{"formula": "ScIn3Ga2N6", "sg": "Cm", "case": "on the lattice of ScIn3Al2N6", "xc": "BLYP", "m_e* [m0]": 0.15}
{"formula": "FeScO3", "sg": "R32", "xc": "AM05", "theoretical minimum direct band gap [eV]": 0.912}
{"formula": "B2 MgTl", "sg": "Pm-3m", "xc": "AM05+SOC", "theoretical bandgap energy [eV]": 0.00, "expt.": "band gap = 0 eV (a metal, no gap)"}
{"formula": "NbP", "sg": "P63/mmc", "case": "initial structure: wurtzite", "xc": "PET-OMat-S (machine-learned potential)", "average volume per atom [A^3/atom]": 19.6}
{"formula": "ScInGaN3", "sg": "P3m1", "xc": "GGA-PBE", "E_form [eV/atom]": -0.52}
{"formula": "ordered IrNiGe0.75Si1.25", "sg": "Pm", "xc": "GGA-PBE", "remark": "doubtful: it includes the strain energy of another functional's geometry", "E_form [eV/atom]": -0.44}
{"formula": "NaLaHf2O6", "sg": "I-42m", "xc": "WC", "theoretical bandgap energy [eV]": 4.13}
{"formula": "PbSnHfRuO6", "sg": "F-43m", "xc": "GGA-PBEsol", "remark": "doubtful", "net magnetization [μ_B/atom]": 0.20}
{"formula": "ordered W0.5Mo0.5N", "sg": "Pmma", "case": "(010)-plane biaxial strain: +2.4%, cell clamped out of plane", "xc": "GGA-PBE", "E(ε) − E(0) [meV atom⁻¹]": 30.78, "average in-plane stress (σ_xx + σ_yy)/2 (tensile > 0) [GPa]": 19.23}
{"formula": "TaNbO5", "sg": "Pm", "case": "+2% uniaxial strain parallel to [001]", "xc": "GW (G₀W₀@PBE)", "theoretical minimum direct band gap [eV]": 4.240}
{"formula": "ordered Ga1.5Al0.5O3", "sg": "Cm", "case": "-1% uniaxial strain parallel to [010]", "xc": "PET-MAD-S 1.6+D3(BJ) (machine-learned potential)", "E(ε) − E(0) [meV atom⁻¹]": 0.990, "uniaxial stress (tension positive) [GPa]": -3.122}
{"formula": "KScHf2O6", "sg": "Amm2", "case": "at 10 gigapascals", "xc": "GGA-PBE", "theoretical minimum direct band gap [eV]": 3.713}
{"formula": "CePdGa6", "sg": "P4/mmm", "case": "(100)-plane biaxial strain: -1%", "xc": "SevenNet-0 (machine-learned potential)", "average volume per atom [A^3/atom]": 19.0}
{"formula": "Pt3IrSi4", "sg": "Cm", "case": "-1.5% uniaxial strain parallel to [001]", "xc": "GGA-PBEsol", "theoretical bandgap energy [eV]": 0.00}
{"formula": "Ni2CoPd", "sg": "P4/mmm", "xc": "EAM (force field)", "lowest zone-centre optic mode frequency (negative when imaginary) [cm^-1]": 110.3}
{"formula": "MgZn3O4", "sg": "Pmm2", "case": "-3% biaxial strain in the (001) plane", "xc": "BLYP", "remark": "without LO-TO splitting", "highest-frequency Γ mode without LO–TO splitting [cm^-1]": 543}
{"formula": "Ti3VO8", "sg": "C2/m", "case": "+3% uniaxial strain parallel to [010]", "xc": "GGA-PBEsol", "largest local spin magnetic moment μ_spin [μ_B]": 0.716, "E(ε) − E(0) [meV atom⁻¹]": 9.706, "uniaxial stress (tension positive) [GPa]": 9.861}
{"formula": "Hg2SeTe", "sg": "R3m", "xc": "Stillinger-Weber (force field)", "B_0 [GPa]": 46}
{"formula": "YGaAlN3", "sg": "P3m1", "xc": "r²SCAN", "theoretical bandgap energy [eV]": 1.40}
{"formula": "Li2Co3NbO8", "sg": "R-3m", "xc": "GGA-PBEsol", "lattice parameter a [Å]": 5.769, "c-axis length [Å]": 13.80, "crystal density [g/cc]": 5.155, "mean nearest-neighbour (NN) spacing [Å]": 1.905}
{"formula": "Ba2YCu5S6", "sg": "C2/m", "xc": "HSE", "theoretical minimum direct band gap [eV]": 2.134}
{"formula": "CdCl2-type NiCl2", "case": "(0001)-plane biaxial strain: -1%", "xc": "r2SCAN+rVV10", "lowest zone-centre optic mode frequency (negative when imaginary) [cm^-1]": 178.4}
{"formula": "HfVN2", "sg": "P-6m2", "case": "(0001)-plane biaxial strain: +2.4%", "xc": "r²SCAN", "average volume per atom [A^3/atom]": 10.4}
{"formula": "ordered Sn0.75Si0.25", "sg": "P-4m2", "case": "(100)-plane biaxial strain: -1.5%", "xc": "GFN1-xTB (tight binding)", "average volume per atom [A^3/atom]": 30.2}
{"formula": "Cd2SeTe", "sg": "P2", "xc": "GGA-PBEsol", "average volume per atom [A^3/atom]": 27.3}
{"formula": "InAl2Sb2As", "sg": "P3m1", "xc": "r²SCAN", "average volume per atom [A^3/atom]": 29.0}
{"formula": "ZrCo6Ge3Si3", "sg": "P-6m2", "case": "+1% biaxial strain in the (0001) plane", "xc": "SevenNet-l3i5 (machine-learned potential)", "E(ε) − E(0) [meV atom⁻¹]": 2.621, "average in-plane stress (σ_xx + σ_yy)/2 (tensile > 0) [GPa]": 3.256}
{"formula": "Pb2ZrSnO6", "sg": "Amm2", "case": "at 3 gigapascals", "xc": "PBE0@PBE", "theoretical bandgap energy [eV]": 4.48}
{"formula": "CaLaScO4", "sg": "I4mm", "xc": "LDA", "orientationally averaged effective hole mass (harmonic average) [m0]": 1.266}
{"formula": "cubic LaAlO3", "sg": "Pm-3m", "case": "(001)-plane biaxial strain: -1.5%", "xc": "GW (G₀W₀@PBE)", "theoretical minimum direct band gap [eV]": 4.620, "expt.": "unstrained LaAlO3 (R-3c): band gap = 5.6 eV (single crystal, optical measurement)"}
{"formula": "Hf3Bi", "sg": "P63/mmc", "xc": "r²SCAN", "crystal density [g/cc]": 13.87, "mean nearest-neighbour (NN) spacing [Å]": 3.086, "lattice parameter a [Å]": 6.283, "c-axis length [Å]": 5.216, "average Hf-site bond length (12 nearest neighbors) [Å]": 3.155}
{"formula": "beta-Si3N4", "xc": "PET-OMat-S+D3(BJ) (machine-learned potential)", "average volume per atom [A^3/atom]": 10.4, "expt.": "volume = 10.39 Å³/atom (150 K, diffraction)"}